Simulation summary

L21 Ru2TiAl by DFT-r2SCAN → modulus of rigidity 98.0 GPa, elastic modulus 257 GPa, Poisson ratio 0.31, mass density 8.30 g cm⁻³, modulus of hydrostatic compression 226 GPa, A^U 0.00
Ag5Au6Al (Cmmm) by DFT-r2SCAN → Drude plasma frequency 7.48 eV, rms electron group velocity at E_F 11.7 ×10⁵ m/s, resistivity–mean free path product (ρλ) 10.6 ×10⁻¹⁶ Ω m², ħω_p,min 7.28 eV, largest principal plasma frequency 7.74 eV, product of resistivity and electron mean free path along the most favourable axis 9.86 ×10⁻¹⁶ Ω m²
CmTe2 (P4/nmm) by r2SCAN+rVV10 → M_tot 0.00 μB per formula unit
ordered W0.75Mo0.25Te0.5SeS0.5 (P3m1) by r2SCAN+rVV10 → modulus of rigidity 36.9 GPa, elastic modulus 89.4 GPa, Poisson ratio 0.21, mass density 8.41 g cm⁻³, modulus of hydrostatic compression 39.9 GPa, A^U 4.1
Nd3CoAlS7 (P63) by DFT-r2SCAN → electron effective mass along c 3.6 m_e
Ba3MnNb2O9 (P-3m1) by DFT-HSE06 → maximum absolute local magnetic moment on Mn (atomic-sphere integration) 4.24 μB; vs measured: ordered moment = 4.91 μB (for Mn, 1.5 K, neutron powder diffraction)
Ba6P2NF3 (C2/m) by r2SCAN+rVV10 → B/G 1.76, v_l 3.03 km s⁻¹, speed of sound (transverse waves) 1.72 km s⁻¹, mean acoustic wave velocity 1.91 km s⁻¹, θ_Debye 188 K, minimum lattice thermal conductivity κ_min 0.39 W/m·K
MgRuGa5 (P4/mmm) by DFT-r2SCAN → Mg-site V_zz -1.67 ×10²¹ V/m², electric field gradient asymmetry η at the magnesium nucleus 0.00, magnitude of the Mg quadrupole coupling constant 8.05 MHz, highest zero-field quadrupole resonance frequency of the Mg nuclei 2.41 MHz, Ru-site V_zz 5.22 ×10²¹ V/m², electric field gradient asymmetry η at the ruthenium nucleus 0.00
C11H15N3O5 (P21) by r2SCAN+rVV10 → atomic volume 9.1 Å^3/atom
MnNiAl2 (P4/mmm) by DFT-r2SCAN → N(E_F) 0.48 per eV per atom
Sr2Ir3PdGe4 (P-4m2) by DFT-r2SCAN → ΔE_f -0.66 eV/atom
C15H11Br2MnN3 (C2/c) by r2SCAN+rVV10 shifted to the HSE06 gap → direct absorption edge (α = 1 μm⁻¹) 3.02 eV, calculated absorption threshold measured from the band-gap energy 0.24 eV, direct absorption edge (α = 10 μm⁻¹) 3.87 eV, 589 nm absorption coefficient due to k-conserving transitions 0.00 per μm, theoretical maximum power conversion efficiency of a 0.5 μm thick solar cell from direct absorption 1.8 %
Y2Cr2Co15 (R-3m) by DFT-r2SCAN → ΔE_f 0.01 eV/atom
Mn2WSi (P4/mmm) by DFT-r2SCAN → Mn–Si nearest-neighbor distance 2.49 Å, Mn–W nearest-neighbor distance 2.49 Å
Cs2PbYbCl6 (Fm-3m) by DFT-r2SCAN → r2SCAN gap without SOC 0.68 eV
Sr2Ca3P4 (P21/c) by DFT-r2SCAN → r2SCAN gap without SOC 1.11 eV